Calculations on Ba₃AsPO₈ in R3m ([0001] axis strained uniaxially by +4.5%) with PBEsol+D3 yield a harmonic average of the effective mass of holes over crystal directions of 2.628 m_0.
With revTPSS, we obtain for Ti₂WAl₅ in Pmm2 (remark: doubtful: it includes the strain energy of another functional's geometry) a formation energy from the elements of -0.26 eV/atom.
With revPBE+D3(BJ), we obtain for CsLuS2 in R-3m a harmonic average of the effective mass of holes over crystal directions of 0.526 m_0.
With PBEsol, we obtain for α-Co in P6₃/mmc (biaxially strained by +1.6% in the (0001) plane) a mean atomic volume of 10.6 Å^3/atom. In experiments on unstrained Co (P63/mmc), the volume is 11.07 Å³/atom (diffraction).